Simulation summary

Task: estimate the DFT (r2SCAN) result for SnSi₃ [Cmcm].
Answer: unit-cell parameter a 8.095 Å, b 11.47 Å, unit-cell edge length c 4.031 Å, mass density 3.600 g cm⁻³, mean nearest-neighbour distance 2.402 Å and closest contact distance among atoms other than hydrogen 2.348 Å

Task: estimate the r2SCAN+D3(BJ) result for Hf2SSe2Te [P3m1].
Answer: unit-cell parameter a 3.768 Å and unit-cell edge length c 12.59 Å

Task: estimate the DFT-PBE result for a Se_N center (next to 3 Hf and 3 Zr) in Zr₂Hf₂CN₃ [R3m] (1 in 12).
Answer: unit-cell parameter a 3.293 Å, unit-cell edge length c 32.31 Å, mean distance between the dopant and its 6 nearest neighbours 2.544 Å and ΔV_atom/V_atom 4.093 %

Measurements on Ta2PdS6 (C2/m) find a = 11.787, b = 3.272, c = 9.971 Å (diffraction, on the paper's own axes).
Task: estimate the PBE+D3(BJ) result for Ta2PdS6 [C2/m].
Answer: unit-cell parameter a 11.57 Å, b 3.249 Å, unit-cell edge length c 9.846 Å, mass density 6.527 g cm⁻³, mean nearest-neighbour distance 2.404 Å and ∠(a, c) of the conventional cell 114.7 °

Task: estimate the DFT-PBEsol result for C substituting for N (next to 1 Ge) in MgGeN2 [P3m1] (under +1.6% of biaxial strain in the (0001) plane (on the ordered crystal's own axes), 1 in 18).
Answer: unit-cell parameter a 3.260 Å, unit-cell edge length c 5.367 Å, avg. dopant–NN distance 1.829 Å and ΔV_atom/V_atom 0.767 %

As measured, Ge (Fd-3m) has a = 5.62 Å (diamond structure) and a density of 5.3267 g/cm³ (diamond, 300 K).
Q: What does DFT-PBEsol give for diamond-cubic Ge [Fd-3m]?
A: The unit-cell parameter a is 5.689 Å, the mass density is 5.241 g cm⁻³, the mean nearest-neighbour distance is 2.463 Å and the mean Ge–neighbor distance (4 nearest neighbors) is 2.463 Å.

Q: What does DFT-PBE give for Al₁₀MoW [P312]?
A: The unit-cell parameter a is 4.915 Å and the unit-cell edge length c is 8.890 Å.

Task: estimate the DFT-PBEsol result for a Zn_Li center in lithium hydride [R3̄m] (under -2.4% of biaxial strain in the (111) plane, 1 in 27).
Answer: unit-cell parameter a 2.747 Å, mean distance between the dopant and its 6 nearest neighbours 1.853 Å and ΔV_atom/V_atom -0.141 %

Task: estimate the DFT (r2SCAN) result for SiGe₅N₈ [Pm].
Answer: unit-cell parameter a 7.966 Å, b 3.052 Å, unit-cell edge length c 7.980 Å and ∠(a, c) of the conventional cell 119.9 °

Task: estimate the DFT-PBEsol result for ZnCdMgTe₃ [P6₃mc].
Answer: unit-cell parameter a 4.465 Å, unit-cell edge length c 22.12 Å, mass density 5.086 g cm⁻³, mean nearest-neighbour distance 2.712 Å and minimum nearest-neighbour distance 2.638 Å

Q: What does DFT-PBE give for a slab model of the (110) surface of titanium aluminide (about 10 Å thick ({100} on the underlying cubic axes))?
A: The unit-cell parameter a is 3.988 Å, the b is 4.076 Å, the mean nearest-neighbour distance is 2.789 Å and the vertical distance between the top and bottom atoms is 7.910 Å.

When Fe0.2Ni0.8 (alloy, fcc, Fm-3m) is measured, the density is 8.65 g/cm³ (298 K).
Q: What does DFT-PBE give for Ni₄Fe [C2/m]?
A: The unit-cell parameter a is 8.297 Å, the b is 2.491 Å, the unit-cell edge length c is 6.134 Å, the mass density is 8.737 g cm⁻³, the mean nearest-neighbour distance is 2.490 Å and the ∠(a, c) of the conventional cell is 119.3 °.

Q: What does DFT-PBE give for W₃NbTa [I4mm]?
A: The unit-cell parameter a is 3.225 Å, the unit-cell edge length c is 16.19 Å, the mass density is 16.27 g cm⁻³, the mean nearest-neighbour distance is 2.775 Å and the minimum nearest-neighbour distance is 2.747 Å.

Q: What does rev-vdW-DF2 give for Ge₂Al₂S₅ [P3̄m1]?
A: The unit-cell parameter a is 3.619 Å, the unit-cell edge length c is 15.09 Å, the mass density is 3.489 g cm⁻³, the mean nearest-neighbour distance is 2.516 Å and the mean interlayer d-spacing is 15.09 Å.

Task: estimate the PBE+D3(BJ) result for ZnMgO₂ [Pmma].
Answer: unit-cell parameter a 4.316 Å, b 3.489 Å and unit-cell edge length c 6.006 Å

Q: What does DFT (r2SCAN) give for Pb substituting for Ga (site 1 of 2) in Ga2AlAs3 [P3m1] (1 in 8)?
A: The unit-cell parameter a is 4.067 Å, the unit-cell edge length c is 9.931 Å, the mean distance between the dopant and its 4 nearest neighbours is 2.723 Å and the ΔV_atom/V_atom is 4.014 %.

Task: estimate the DFT-PBEsol result for a Cd_Ga center (site 1 of 3) in AlGa₃In₂As₆ [Pm] (1 in 6).
Answer: unit-cell parameter a 7.103 Å, b 4.135 Å, unit-cell edge length c 10.18 Å, mean distance between the dopant and its 4 nearest neighbours 2.572 Å and ΔV_atom/V_atom 1.305 %

Q: What does DFT-PBE give for GaIn₃As₂Sb₂ [R3m]?
A: The unit-cell parameter a is 4.461 Å and the unit-cell edge length c is 43.74 Å.

Q: What does DFT-PBE give for As substituting for S (next to 4 Cd) in MgCd2S3 [I-4m2] (1 in 15)?
A: The unit-cell parameter a is 4.140 Å, the unit-cell edge length c is 17.69 Å, the mean distance between the dopant and its 4 nearest neighbours is 2.629 Å and the ΔV_atom/V_atom is 1.001 %.

Task: estimate the DFT-PBEsol result for Sb substituting for P (site 8 of 8) in In3Al5P8 [Cm] (1 in 16).
Answer: unit-cell parameter a 26.22 Å, b 4.005 Å, unit-cell edge length c 6.931 Å, mean distance between the dopant and its 4 nearest neighbours 2.614 Å and ΔV_atom/V_atom 2.284 %

Q: What does DFT-PBEsol give for a N_O center (next to 2 Si) in TiSi₂O₆ [C222] (4.17% N)?
A: The unit-cell parameter a is 5.157 Å, the b is 9.404 Å, the unit-cell edge length c is 5.858 Å, the mean distance between the dopant and its 2 nearest neighbours is 1.683 Å and the ΔV_atom/V_atom is 0.591 %.

Task: estimate the DFT-PBE result for a C_N center (site 2 of 3) in InSc₄YN₆ [C2] (1 in 18).
Answer: unit-cell parameter a 5.671 Å, b 9.798 Å, unit-cell edge length c 5.676 Å, mean distance between the dopant and its 6 nearest neighbours 2.328 Å and ΔV_atom/V_atom 0.657 %

Q: What does DFT-PBE give for a B_Si center in SnSiGe₂ [R3m] (14.3% B)?
A: The unit-cell parameter a is 4.104 Å, the unit-cell edge length c is 20.53 Å, the mean distance between the dopant and its 4 nearest neighbours is 2.190 Å and the ΔV_atom/V_atom is -3.290 %.

Task: estimate the DFT-PBEsol result for Ti substituting for Zr in rock-salt ZrC [Fm-3m] (1 in 16).
Answer: unit-cell parameter a 4.644 Å, mean distance between the dopant and its 6 nearest neighbours 2.274 Å and ΔV_atom/V_atom -1.242 %